Simulation summary

Crystal	Symmetry	System	Method	Remark	Result	expt.
cubic Nb3Ir	Pm-3n, No. 223	Ir-site vanadium, 1-in-8 replacement	r²SCAN	-	a 5.149 Å; average bond length at the dopant site (12 nearest neighbors) 2.862 Å; lattice volume change on a per-atom basis -0.053 %	-
spinel GeCu2O4	I41/amd, No. 141	-	HSE06	not the ground state	a 5.557 Å; c 9.901 Å	a = 5.594, c = 9.362 Å (50 K, neutron powder diffraction)
γ-trititanium pentoxide	-	Ti-site Cu (Cu_Ti) (site 2 of 2), 1-in-12 replacement	r²SCAN	-	a 10.09 Å; lattice parameter b 5.050 Å; c 7.104 Å; average bond length at the dopant site (6 nearest neighbors) 2.215 Å; lattice volume change on a per-atom basis -0.153 %	-
stannite CuZn2InS4	-	-	r²SCAN	-	a 5.454 Å; c 10.96 Å; ρ_calc 4.457 g/cc; mean nearest-neighbour distance 2.335 Å; shortest interatomic distance d_min 2.303 Å	-
B-vanadium(V) oxide	-	O-site C (C_O) (site 1 of 3), 10% C substitution	HSE06	-	a 12.15 Å; lattice parameter b 4.671 Å; c 5.364 Å; average bond length at the dopant site (2 nearest neighbors) 1.933 Å; lattice volume change on a per-atom basis 3.638 %	-
ThPdPb	F-43m	Co substituting for Pd, 1 in 8	r²SCAN	-	a 6.810 Å; average bond length at the dopant site (8 nearest neighbors) 2.878 Å; lattice volume change on a per-atom basis -1.267 %	-
Sn2GeSiO8	P2/m	-	PBEsol	-	a 4.543 Å; lattice parameter b 3.006 Å; c 9.101 Å	-
2H-tungsten diselenide	-	Se-site Sn (Sn_Se), 1-in-16 replacement	r2SCAN+D3(BJ)	-	a 3.286 Å; c 13.41 Å; average bond length at the dopant site (3 nearest neighbors) 2.924 Å; lattice volume change on a per-atom basis 1.828 %	-